Calculated properties

Task: estimate the PET-OMAD-S (machine-learned potential) result for η-AuSn4 [No. 68] (+1.6% uniaxial strain along [100]).
Answer: cell volume per atom 24.9 Å³/atom
Experiment gives unstrained AuSn4 (Aea2) a volume of 24.84 Å³/atom (diffraction).

Q: What does OFR2 give for ZrNbSb [No. 139]?
A: The density of electronic states g(E) within roughly 0.2 eV on either side of the Fermi level is 0.556 states/eV per atom.